First-principles data

Experimentally, SSeW (alloy, P63/mmc) has an optical gap of 1.77 eV (1 layer, micro-photoluminescence peak). With r²SCAN+D3(BJ), we obtain for SSeW (space group P3m1) (-0.75% biaxial strain in the (0001) plane) a computed smallest direct gap of 0.897 eV.

Calculations on AsMnSr (space group P4/nmm) (at 4.5 GPa) with DFT (PBEsol) yield a bulk modulus of 46 GPa.

Calculations on Nb₃S₇TeW (space group Pm) (+2.4% biaxial strain in the (001) plane) with vdW-DF-C09 yield a computed band gap of 0.00 eV.

With hybrid DFT (HSE06), we obtain for Mg₄O₁₆Te₃W (space group C2) (-3% biaxial strain in the (001) plane) a computed band gap of 4.31 eV.